Q: What does GGA-PBEsol give for Mo on the Fe site (Mo_Fe) in Fe1 Pd3 (P6_3/mmc) (1-in-6 replacement)?
A: The substitution energy E_sub is 0.0 eV.

Q: What does MACE-MPA-0 (machine-learned potential) give for Co1 Ga2 Zr1 (Cmcm) (remark: without LO-TO splitting)?
A: The highest phonon wavenumber at q = 0 (without LO–TO splitting) is 219 cm⁻¹.

Task: estimate the mBEEF result for the Al3 Cu1 Nb2 (10-10) surface (P6_3/mmc) (thickness t = 4.4 Å) (remark: doubtful: the k-mesh, or the interpolation on it, may be too coarse).
Answer: E_vac − EF 4.3 eV

Q: What does r2SCAN+SOC give for a neutral Se-site vacancy (V_Se) (6-fold site) in a sheet of In3 Se4 (supercell size: 28 atoms, chemical potential limit: In-rich)?
A: The ΔEf is 1.0 eV.

Q: What does GGA-PBEsol give for L12 ScAl3 (Pm-3m)?
A: The volume is 17 A^3/atom.

Task: estimate the HSE result for a neutral Ca vacancy (site 1 of 2) in Ca2Au2PSb (P3m1) (24-atom cell) (remark: doubtful).
Answer: density of states within about 0.4 eV of the Fermi energy 0.204 states/eV per atom

Q: What does HSE give for the C3 Ti2 V2 (010) surface (C2/m) (thickness t = 4.5 Å)?
A: The calculated VBM–CBM gap is 0.0 eV.

Task: estimate the r²SCAN result for post-perovskite calcium iridate.
Answer: volume 11 A^3/atom
Experimentally, it has a volume of 11.34 Å³/atom (diffraction).

Task: estimate the SevenNet-l3i5 (machine-learned potential) result for LaRu2NiGa4 (R-3m).
Answer: elastic stiffness constant C44 38.03 GPa, polycrystalline Poisson's ratio ν (Hill average) 0.370, longitudinal wave velocity of the polycrystalline aggregate 4.526 km/s, aggregate shear-wave velocity VS 2.057 km/s and ΘD (elastic) 268.6 K

Task: estimate the MS1 result for neutral H at an interstitial site (H_i) in Ba1 Bi1 Pt1 (P-6m2) (24-atom cell, μi = μi(pure element)) (remark: doubtful: it includes the strain energy of another functional's geometry).
Answer: ΔEf 0.1 eV

Task: estimate the HSE result for Ir on the Co site (Ir_Co) (next to 9 Co and 3 Cu) in Co3 Cu4 Ni3 (P3m1) (doped with 16.7% iridium).
Answer: density of states within about 0.4 eV of the Fermi energy 0.362 states/eV per atom, spin polarisation of the electronic states near the Fermi level -36.36 %, total spin moment per cell 15.6 Bohr magnetons and highest spin moment of any atom 2.156 Bohr magnetons

Q: What does r²SCAN give for neutral O at an interstitial site (O_i) in Al2 Cu1 Y1 (C2/m) (36 atoms per supercell)?
A: The max. displacement of host atoms is 0.224 Å.

Q: What does HSE give for Zr on the Nb site (Zr_Nb) (site 4 of 4) in Nb15 Rh1 (Pm-3m) (1-in-30 replacement) (remark: doubtful: it includes the strain energy of another functional's geometry)?
A: The substitution energy E_sub is 0.4 eV.

Task: estimate the r2SCAN+SOC result for Nb on the Ga site (Nb_Ga) in digallium pentatelluride (Ga2Te5) (I4/m) (doped with 25% niobium).
Answer: total spin moment per cell 1.994 Bohr magnetons, highest spin moment of any atom 1.402 Bohr magnetons and maximum magnitude of the site-projected orbital moment 0.043 Bohr magnetons

Q: What does HSE give for Ag2Nb3Se6Te (Amm2)?
A: The calculated VBM–CBM gap is 0.0 eV.

Task: estimate the rev-vdW-DF2 result for neutral C at an interstitial site (C_i) in O3 Ru1 Ti1 (R-3) (40-atom cell, μi = μi(pure element)) (remark: doubtful: it includes the strain energy of another functional's geometry).
Answer: ΔEf 4.0 eV

Task: estimate the optB88-vdW result for a (001)-oriented surface of lanthanum orthoantimonate (LaSbO4) (C2/c) (thickness t = 10.2 Å).
Answer: calculated lowest direct bandgap 2.091 eV

Task: estimate the r2SCAN0 result for Mn3 O7 Zn1 (R-3) (remark: not the ground state).
Answer: calculated largest Eg near the Fermi energy 4.734 eV, calculated HOMO-LUMO energy gap ΔEHL 4.734 eV and highest spin moment of any atom 2.757 Bohr magnetons

Q: What does GGA-PBEsol give for the Cu1 In5 (100) surface (I4/mcm) (thickness t = 10.4 Å)?
A: The surface energy is 0.6 J m-2.

Task: estimate the GGA-PBEsol result for the As2 Cu1 Mn2 O8 (001) surface (P-1) (thickness t = 12.3 Å).
Answer: calculated VBM–CBM gap 0.0 eV

Q: What does r2SCAN+D3(BJ)-ATM give for the (110) surface of HfV2P (Cmcm) (12.6 Å film)?
A: The density of states within about 0.2 eV of the Fermi energy is 0.633 states/eV per atom.

Task: estimate the DFT-LDA result for Mg on the In site (Mg_In) (site 3 of 4) in In4 O12 Sn3 (P1) (1-in-8 replacement) (remark: doubtful: it includes the strain energy of another functional's geometry).
Answer: substitution energy E_sub 0.1 eV

Task: estimate the PBEsol+SOC result for the N2 P1 U2 (10-11) surface (P-3m1) (thickness t = 11.6 Å) (remark: doubtful).
Answer: highest spin moment of any atom 1.454 Bohr magnetons and maximum magnitude of the site-projected orbital moment 1.769 Bohr magnetons

Q: What does r2SCAN0 give for Al4 Cd1 P4 S1 (Cm)?
A: The calculated VBM–CBM gap is 3.4 eV.